According to GLLB-SC, the (10-10) surface of Ga3ScAl2N6 (space group P31m) (9.8 Å film) has a calculated minimum direct band gap of 4.258 eV.

Experimentally, Al2O3 (sapphire, R-3c) has a band gap of 9.0 eV. According to PBE+D3, Al2O3 (space group R3m) has a calculated minimum direct band gap of 4.157 eV.

In the lab, bulk AlN (2H, P63mc) shows a band gap of 6.2 eV (300 K). At the HSE06@PBE level, a (112̄0)-oriented surface of wurtzite AlN (film 6.2 angstroms in thickness) shows a calculated minimum direct band gap of 4.082 eV.

As measured, SnCs2Br2I4 (alloy, Fm-3m) has an optical gap of 1.4 eV (film, UV-vis-NIR absorption edge). At the GGA-PBEsol level, a (110)-oriented surface of orthorhombic SnCs₂Br₂I₄ (space group Imm2) (film 13.2 angstroms in thickness) shows a calculated minimum direct band gap of 0.539 eV.

In experiments on bulk ZrO2 (monoclinic, P21/c), the smallest direct gap is 5.3 eV (electron energy loss spectroscopy). At the PBE0@PBE level, the (010) surface of monoclinic ZrO2 (space group P21/c) (7.9 Å film) shows a calculated minimum direct band gap of 4.301 eV.

At the HSE06@PBE level, a (110) film of ZnLiP (slab thickness of about 14 Å) shows a calculated minimum direct band gap of 2.129 eV.

At the HSE06@PBE level, a (112̄0)-oriented surface of trigonal SiC₂ (space group P3̄m1) (film 4.4 angstroms in thickness) (remark: doubtful: the step to a band edge, which was taken from another method's bands, may not hold here) shows a calculated minimum direct band gap of 0.948 eV.

According to GGA-PBEsol, monoclinic TiSc₂SiO₇ (space group Cm) has a calculated minimum direct band gap of 4.157 eV.

According to GGA-PBE, a (112̄0)-oriented surface of rhombohedral BAlAsSb (space group R3m) (film 3.9 angstroms in thickness) has a calculated minimum direct band gap of 1.330 eV.

According to HSE06@PBE, a (001)-oriented surface of scheelite-type YAsO₄ (film 8.4 angstroms in thickness) has a calculated minimum direct band gap of 5.824 eV.

At the GGA-PBE level, HfTiO4 (space group P21) shows a calculated minimum direct band gap of 2.763 eV.

Experimentally, bulk HfSe2 (1T, P-3m1) has a smallest direct gap of 2.02 eV (reflectivity). At the LDA level, a sheet of CdI2-type HfSe₂ (4 monolayers) (remark: doubtful: the gap is so narrow that the bands may be crossed or inverted) shows a calculated minimum direct band gap of 1.224 eV.

Experiment gives bulk MoWSe4 (alloy, P63/mmc) a smallest direct gap of 1.56 eV (optical absorption at room temperature). According to r²SCAN+rVV10, a sheet of orthorhombic MoWSe₄ (space group Pmma) (2 monolayers) has a calculated minimum direct band gap of 1.445 eV.

At the HSE06@PBE level, a (100)-oriented surface of tetragonal Al₅PAs₄ (space group I4̄) (film 13.4 angstroms in thickness) shows a calculated minimum direct band gap of 0.959 eV.

According to HSE06@PBE, a (010)-oriented surface of monoclinic Te₂GeO₆ (space group P2₁/c) (film 13.7 angstroms in thickness) has a calculated minimum direct band gap of 4.003 eV.

According to GGA-PBE, a (001)-oriented surface of monoclinic GeSi₂ (space group C2/c) (hydrogen-terminated film, 6.5 Å thick) has a calculated minimum direct band gap of 1.220 eV.

According to r²SCAN+D4, a (112̄0)-oriented surface of trigonal ZnHgSSe (space group P3m1) (film 10.1 angstroms in thickness) has a calculated minimum direct band gap of 1.407 eV.

According to RPBE, the (11-20) surface of MgZn4Te5 (space group R3m) (8.8 Å film) has a calculated minimum direct band gap of 2.208 eV.

At the RPBE+D3 level, a (112̄0)-oriented surface of trigonal GaIn₂Sb₃ (space group P3m1) (film 6.8 angstroms in thickness) shows a calculated minimum direct band gap of 0.576 eV.

At the HSE level, tetragonal Be₄CdSe₅ (space group I4̄m2) shows a calculated minimum direct band gap of 3.274 eV.

At the HSE level, a sheet of monoclinic MoWS₃Se (space group Cm) (1-layer) shows a calculated minimum direct band gap of 2.359 eV.

At the HSE06@PBE level, the (11-20) surface of CaCd2As2 (space group P-3m1) (6.7 Å film) shows a calculated minimum direct band gap of 0.699 eV.

Measurements on bulk SnS2 (P-3m1) find a smallest direct gap of 2.88 eV (optical measurement). At the HSE06@PBE level, a sheet of 2H-SnS₂ (3 monolayers) shows a calculated minimum direct band gap of 2.529 eV.

At the HSE06@PBE level, tetragonal Na₄SSe (space group P4/mmm) shows a calculated minimum direct band gap of 3.158 eV.